First-principles data

Formula  Symmetry  Case  Method  Remark  Result  experimental value
ScTaMnCo  P4mm  -  GGA-PBE  doubtful  N(E) within ~0.2 eV of E_F 0.454 states/eV per atom; near-E_F spin polarization 13.89 %  -
W₂MoGeSi₅  Cm  -3% [001] uniaxial strain  GGA-PBE  -  a-axis length 8.573 Å; b 3.271 Å; lattice parameter c 9.451 Å; mass per unit volume 9.120 g cm⁻³; mean nearest-neighbour distance 2.608 Å; shortest Ge–neighbor distance in the first coordination shell 2.639 Å  -
titanium orthosilicate  P-4m2  5 GPa  MS2  -  theoretical bandgap energy 3.59 eV  -
Li₂Cu₂SnS₄  I-42m  -  GGA-PBE  -  formation energy -0.50 eV/atom  -
CuCrSnS₄  Imma  -  GGA-PBE  -  net spin moment 0.20 μB per atom  -
WAg  Cmmm  7.5 GPa  GGA-PBEsol  -  N(E) within ~0.2 eV of E_F 0.624 states/eV per atom; average Fermi velocity 5.829 10⁵ m/s  -
NbMoSe4  P-6m2  +1.5% biaxial strain in the (0001) plane  GFN1-xTB (tight binding)  doubtful: it relaxed to a cell whose proportions differ from the given one's by over 8%  N(E) within ~0.2 eV of E_F 0.829 states/eV per atom; strain-induced change in total energy 3.816 meV per atom; ⟨σ_∥⟩ (tension positive) 1.985 GPa  -
ordered MgS₀.₇₅Te₀.₂₅  Pm  +0.75% [010] uniaxial strain  SCAN  -  hole conductivity effective mass (directional harmonic mean) 0.699 m0  -
rhombohedral elemental antimony  -  +1.5% [11-20] uniaxial strain  LDA  doubtful  N(E) within ~0.2 eV of E_F 0.063 states/eV per atom  -
rock-salt hafnium(II) oxide  -  -  MACE-MPA-0 (machine-learned potential)  without LO-TO splitting  maximum zone-center phonon frequency (no LO-TO splitting) 332 cm⁻¹  -
hydrogen  I4/mmm  -2.4% [001] uniaxial strain  HSE  -  theoretical direct band gap 11.21 eV  unstrained H2 (P63/mmc): band gap = 14.5 eV (vacuum-ultraviolet absorption)
Ca₂VNbO₆  P4/mmm  -  GGA-PBE  -  net spin moment 0.16 μB per atom  -
BiSbTe₃  -  2D slab, biaxial strain ε_∥ = +3%  GGA-PBEsol  doubtful  hole conductivity effective mass (directional harmonic mean) 0.338 m0  -
RuGa₂  Fddd  -  GGA-PBEsol  -  cell volume per atom 13.9 A^3/atom  -
Pd4GeSi  Pmmn  -  MACE-MPA-0 (machine-learned potential)  without LO-TO splitting  maximum zone-center phonon frequency (no LO-TO splitting) 334 cm⁻¹  -
HfTa2NbSi4  Pmm2  -  PET-MAD-S 1.6 (machine-learned potential)  -  formation energy -0.32 eV/atom  -
Na₂NiO₆  R-3  -  PET-OMat-S (machine-learned potential)  doubtful: it relaxed to a cell whose proportions differ from the given one's by over 8%  lowest zone-center optical phonon frequency (negative if imaginary) 63.37 cm⁻¹  -
SnZnO2  Pm  -  MACE-MPA-0 (machine-learned potential)  -  cell volume per atom 15.0 A^3/atom  -
rock-salt germanium(II) selenide  -  -  PW91  -  formation energy -0.22 eV/atom  GeSe (Pnma): formation enthalpy = -50.3 kJ/mol (298.15 K, fluorine combustion calorimetry)
CuBiOTe  P4/nmm  +1% biaxial strain in the (001) plane  MS2  -  cell volume per atom 19.1 A^3/atom  -
ordered Ge₀.₂₅Si₀.₇₅  P-6m2  (11-20) biaxial strain, ε = +1.5%  Tersoff (force field)  without LO-TO splitting  maximum zone-center phonon frequency (no LO-TO splitting) 512 cm⁻¹  Ge0.25Si0.75 (diamond-type random alloy, Fd-3m): highest zone-centre phonon = 502 cm⁻¹ (film, 300 K, Raman scattering)
Cu₂ScAlO₄  P-3m1  -  MACE-MPA-0 (machine-learned potential)  -  lowest zone-center optical phonon frequency (negative if imaginary) 58.93 cm⁻¹  -
4H-carborundum  -  (0001) biaxial strain, ε = +2.4%  GGA-PBE  -  lattice strain Δd/d_0 of the (0001) planes -0.434 %  -
MgAgAs-type ScAuSn  -  +3% [001] uniaxial strain  CHGNet 0.3.0+D3(BJ) (machine-learned potential)  -  strain-induced change in total energy 0.566 meV per atom; uniaxial stress (tension positive) 0.294 GPa  -